## In<sub>5</sub>P<sub>2</sub>As<sub>2</sub>Sb (Cm, monoclinic)
PET-OMAD-S (machine-learned potential) results
remark: without LO-TO splitting
highest zone-center phonon: 310 cm⁻¹

## ZnMg<sub>2</sub>O<sub>3</sub> (Cc, monoclinic), (001) in-plane biaxial strain of -2.4%
PET-OMat-S (machine-learned potential) results
volume: 12 Å³ per atom

## MgYScPt2 (F222)
hybrid DFT (HSE06) results
volume: 21 Å³ per atom

## Zn6SeSTe4 (I222), -2.4% biaxial strain in the (010) plane, other dimensions held
DFT (r2SCAN) results
calculated band gap: 0.9 eV

## CrRb<sub>2</sub>F<sub>5</sub> (P4/mmm, tetragonal), (001) in-plane biaxial strain of +3%
HSE03 results
magnetic moment: 0.0 μB per atom

## Y2WN4 (Fddd)
DFT (PBEsol) results
bulk modulus: 140 GPa

## Ba2HfS2Se2 (I4/mmm), -1.2% biaxial strain in the (001) plane
PET-OMat-S (machine-learned potential) results
remark: without LO-TO splitting
highest zone-center phonon: 351 cm⁻¹

## LiBaSb (P-6m2)
rev-vdW-DF2 results
remark: without LO-TO splitting
highest zone-center phonon: 340 cm⁻¹

## Pt<sub>2</sub>CaBaN<sub>2</sub> (P-4m2, tetragonal)
DFT (PBEsol) results
formation energy: -0.7 eV per atom

## Si<sub>3</sub>Al<sub>5</sub> (Cmmm, orthorhombic)
DFT-LDA results
remark: doubtful
density of states within about 0.2 eV of the Fermi level: 0.380 states/eV per atom

## MgGe<sub>2</sub>O<sub>5</sub> (Cmcm, orthorhombic)
DFT (PBEsol) results
calculated smallest direct gap: 2.608 eV

## Ni<sub>3</sub>Sb (P6<sub>3</sub>/mmc, hexagonal)
DFT (PBEsol) results
resistivity from phonons at 300 K (in the basal plane): 24.57 μΩ cm
resistivity from phonons at 300 K (along c): 10.27 μΩ cm
electron-phonon coupling constant λ: 0.236
electrons' mean free path at 300 K: 6.430 nm

## GeSi<sub>2</sub>C<sub>2</sub>Sn (P3m1, trigonal)
DFT (PBEsol) results
volume: 15 Å³ per atom

## SnAgF<sub>6</sub> (P-1, triclinic), (001) in-plane biaxial strain of +1.5%
DFT (PBEsol) results
density of states within about 0.2 eV of the Fermi level: 0.591 states/eV per atom
energy relative to the unstrained cell: 0.205 meV/atom
mean in-plane stress, positive in tension: 0.171 GPa

## NbZrF<sub>6</sub> (Fm-3m, cubic)
WC results
remark: doubtful: a missing or small moment may come from starting with too little spin, or none
density of states within about 0.2 eV of the Fermi level: 1.050 states/eV per atom

## Li<sub>2</sub>SiSe<sub>3</sub> (Cc, monoclinic)
hybrid DFT (HSE06) results
mean distance from the Li site to its 4 nearest neighbours: 2.573 Å

## Rh<sub>2</sub>ZnO<sub>4</sub> spinel
PBEsol+DMFT results
largest lasting moment of a d shell in the paramagnet: 0.032 μB
largest instantaneous moment of a d shell: 0.975 μB

## Sr2ZnO3 (Immm)
MACE-MPA-0 (machine-learned potential) results
volume: 15 Å³ per atom

## RaMgPH (P3m1)
mTASK results
electron effective mass: 0.45 electron masses

## Sc<sub>2</sub>HgSe<sub>2</sub>Te<sub>2</sub> (C2, monoclinic), same cell size and shape as HgGa<sub>2</sub>Se<sub>2</sub>Te<sub>2</sub>
PET-OMat-S (machine-learned potential) results
remark: without LO-TO splitting
highest zone-center phonon: 291 cm⁻¹

## Mg<sub>2</sub>Na<sub>2</sub>Si<sub>2</sub>O<sub>7</sub> (P-31m, trigonal)
DFT (r2SCAN) results
remark: doubtful: two programs disagree under PBEsol
lowest optical phonon at the zone centre (negative if imaginary): -28.79 cm⁻¹

## Ag<sub>6</sub>AsPS<sub>8</sub> (Pm, monoclinic), ε_[100] = -1.6%, uniaxial
DFT (r2SCAN) results
lowest optical phonon at the zone centre (negative if imaginary): 23.03 cm⁻¹

## Zn<sub>4</sub>MgSeTe<sub>4</sub> (Imm2, orthorhombic), ε_[001] = +2.4%, uniaxial
hybrid DFT (HSE06) results
calculated smallest direct gap: 2.167 eV

## RuTaAs (F-43m, cubic)
DFT (PBEsol) results
volume: 17 Å³ per atom

## Cd<sub>3</sub>Zn<sub>2</sub>Te<sub>5</sub> (I-4m2, tetragonal)
DFT (r2SCAN) results
volume: 32 Å³ per atom

## AlCuSTe (Cc, monoclinic), (001) in-plane biaxial strain of +1%
evGW@r2SCAN results
calculated smallest direct gap: 2.250 eV

## SnZrHf (I4mm, tetragonal)
PET-OMat-S (machine-learned potential) results
bulk modulus: 104 GPa

## S (Cmme), at 1 GPa
DFT-LDA results
lowest optical phonon at the zone centre (negative if imaginary): 88.94 cm⁻¹

## AlScN<sub>2</sub> (Pmmm, orthorhombic)
DFT (PBEsol) results
volume: 10 Å³ per atom

## La<sub>4</sub>Se<sub>3</sub>S (Pm-3m, cubic)
PET-OMAD-S (machine-learned potential) results
lowest optical phonon at the zone centre (negative if imaginary): 50.49 cm⁻¹

## MoN<sub>2</sub> (P6<sub>3</sub>/mmc, hexagonal), P = 10 GPa
DFT (r2SCAN) results
remark: without LO-TO splitting
highest zone-center phonon: 1178 cm⁻¹

## WP2 (C2/m), -1.5% biaxial strain in the (100) plane
hybrid DFT (HSE06) results
volume: 14 Å³ per atom
expt.: unstrained WP2 (C2/m): volume = 14.60 Å³/atom (diffraction)